CdGa2S4 (P-42c) / DFT (r2SCAN) / mean atomic volume: 22.9 Å³/atom; vs measured: CdGa2S4 (I-4): volume = 22.37 Å³/atom (diffraction)
monoclinic ordered Sr₀.₅Ca₀.₅Cu₂S₂ (P2/m) / r2SCAN+rVV10 / total magnetic moment per atom: 0.00 μB/atom
orthorhombic Na₂GeO₃ (Cmc2₁) / DFT (PBE) / total magnetic moment per atom: 0.00 μB/atom
trigonal CrLiCs₂Cl₆ (P3̄m1) / r2SCAN+rVV10 / largest atom-resolved magnetic moment: 2.70 Bohr magnetons / net magnetization: 0.00 T / E(lowest non-FM order) − E(FM): -1 meV per magnetic atom
orthorhombic FeWC (Pnma), spin polarization neglected / DFT (r2SCAN) / shear modulus: 168 GPa / elastic modulus (E): 434 GPa
hexagonal Os₃Th₇ (P6₃mc) / DFT (r2SCAN) / shear modulus: 27 GPa / elastic modulus (E): 72 GPa
tetragonal AgTlF₂ (P4/mmm) / DFT (r2SCAN) / formation energy per atom: -1.49 eV atom⁻¹
rhombohedral ScLa₃Se₆ (R3̄c) / r2SCAN+rVV10 / ρ: 5.93 g/cm³ / energy relative to competing phases: 78 meV/atom / atomization energy per atom: 5.51 eV atom⁻¹